[PBE] Zr₄Al₃C₆ in R3m: computed band gap Eg = 0.00 eV
[r²SCAN+rVV10] PbInCl₇ in C2/m: computed band gap Eg = 1.64 eV
[HSE06] Th₂N₂Se in P3̄m1: computed band gap Eg = 2.33 eV
[HSE06] hexagonal GaTe: computed band gap Eg = 0.90 eV; vs experimental value: GaTe (P63/mmc): smallest direct gap 1.45 eV (film, optical transmission)
[HSE06] double perovskite Cs₂NaScCl₆: computed band gap Eg = 5.55 eV
[PBE] CeZrRe₄ in P6₃mc: computed band gap Eg = 0.00 eV
[HSE06] orthorhombic Ta₃N₅: computed band gap Eg = 2.26 eV
[HSE06] KLaCdTe₃ in R3m: computed band gap Eg = 2.11 eV
[HSE06+D3] KLiNb₂O₆ in R3: computed band gap Eg = 4.42 eV
[HSE06] RaBaO₂ in R3̄m: computed band gap Eg = 3.21 eV
[HSE06] InCl₃ in C2/m: computed band gap Eg = 4.92 eV
[HSE06] RbSnBrCl₂ in Pnma: computed band gap Eg = 3.73 eV
[r²SCAN] Be₄Al₅B₁₁O₂₈ in P2: computed band gap Eg = 7.92 eV
[HSE06] BeGa2Te4 in I-4: computed band gap Eg = 1.58 eV
[HSE06] LiMoO₃Cl in P2₁/m: computed band gap Eg = 2.26 eV
[rev-vdW-DF2] K2CdI2F2 in I4/mmm: computed band gap Eg = 2.42 eV
[DD-RSH-CAM with spin-orbit coupling] Na₄TeI₂ in R3̄m: computed band gap Eg = 4.54 eV
[HSE06] zinc-blende BeS in F4̄3m: computed band gap Eg = 4.07 eV; vs experimental value: band gap 5.5 eV
[r²SCAN] Ta₇AsSe₂ in P2₁/m: computed band gap Eg = 0.00 eV
[HSE06+D3] TiBrCl in P-3m1, no spin: computed band gap Eg = 1.11 eV
[r²SCAN] Ba₂PbHfO₆ in Fm3̄m: computed band gap Eg = 2.83 eV
[PBEsol] Tm2MgNi4In in Pmm2 (remark: 4f levels left out): computed band gap Eg = 0.00 eV
[r²SCAN] NaLa in P4/nmm: computed band gap Eg = 0.00 eV
[PBE] LaBe₂Si₂ in I4/mmm: computed band gap Eg = 0.00 eV
[PBE] Rb₂CF₆ in I4̄2m: computed band gap Eg = 4.45 eV
[HSE06] Sm4N2Se3 in C2/m (remark: 4f levels left out): computed band gap Eg = 2.07 eV
[HSE06] KBeSb in P6₃/mmc: computed band gap Eg = 1.40 eV
[r²SCAN] Ca2HgTh3N4 in R-3m: computed band gap Eg = 0.00 eV
[QSGW] RbAlO₂ in Fd3̄m: computed band gap Eg = 8.31 eV
[r²SCAN+rVV10] Cs2YbI2Br2 in I4/mmm: computed band gap Eg = 1.13 eV
[r²SCAN] ReRh in Pmma: computed band gap Eg = 0.00 eV
[HSE06] SrThI₆ in P3̄1c: computed band gap Eg = 4.07 eV